Simulation summary

| formula | symmetry | system | lab value | theory | remark | result |
|---|---|---|---|---|---|---|
| NaPdGa6 | P4/mmm | - | - | PBE | - | N(E) within ~0.2 eV of E_F 0.326 states/eV per atom |
| ordered InP0.6As0.4 | R3m | - | - | PBE | doubtful | C44 24.81 GPa; Poisson's ratio (Voigt–Reuss–Hill average) 0.286; calculated Vickers hardness (empirical relation) 4.102 GPa; longitudinal wave velocity of the polycrystalline aggregate 4.301 km/s; aggregate shear-wave velocity V_S 2.355 km/s; Debye temperature from elastic constants 258.4 K |
| Hf5Si3 | P63/mcm | on the lattice of Nb5Si3 | - | PBE | - | N(E) within ~0.4 eV of E_F 0.433 states/eV per atom |
| TaW7 | Cmmm | - | - | MACE-MPA-0 (machine-learned potential) | without LO-TO splitting | ω_max(Γ) 201 cm-1 |
| Ta3CN2 | Imm2 | [001]–[100] shear strain: +3.38% | - | PBEsol | - | N(E) within ~0.4 eV of E_F 0.228 states/eV per atom; strain energy 7.249 meV/atom; tangential stress 6.032 GPa |
| zincite (zinc oxide) | - | biaxially strained by +1.5% in the (11-20) plane | unstrained ZnO (P63mc): volume 11.90 Å³/atom (298 K, diffraction) | PBE | - | V/N 12.6 A^3/atom |
| silicon-XII | - | uniaxial [0001] strain of +0.5% | - | PBE | - | frequency of the lowest Γ-point optical mode (negative values denote imaginary frequencies) 130.0 cm-1 |
| ordered Ge0.5Si2.5N4 | I-4 | biaxially strained by +3% in the (100) plane | - | GFN1-xTB (tight binding) | - | strain energy 16.45 meV/atom; average in-plane stress (σ_xx + σ_yy)/2 (tensile > 0) 8.169 GPa |
| GeSi2 | Cm | -2% uniaxial strain along [010] | - | LDA | - | theoretical lowest direct bandgap 0.570 eV |
| TiNbCo6 | P4/mmm | - | - | SevenNet-l3i5 (machine-learned potential) | - | V/N 11.9 A^3/atom |
| GeSiO4 | Cmmm | on the lattice of SnSiO4 | - | r2SCAN | - | frequency of the lowest Γ-point optical mode (negative values denote imaginary frequencies) 167.1 cm-1 |
| RuPd2NiGe2 | P-4m2 | biaxially strained by +1% in the (001) plane | - | r2SCAN | - | theoretical energy band gap 0.00 eV |
| Al2AsSb | R3m | -1.5% biaxial strain in the (0001) plane | - | LDA | doubtful | strain energy 5.096 meV/atom |
| ordered K1.5Na1.5Bi | P-6m2 | - | - | r2SCAN | - | electron band mass 0.06 m_e |
| rock-salt tantalum carbide | Fm-3m | uniaxial [111] strain of +1.5% | - | PBE | - | density of states at the Fermi energy 0.323 states/eV per atom; avg. Fermi velocity v_F 9.506 10⁵ m/s; uniaxial stress σ (positive in tension) 6.370 GPa |
| TaNbSe3 | P21/m | at 6 GPa | - | LDA | - | theoretical energy band gap 0.00 eV |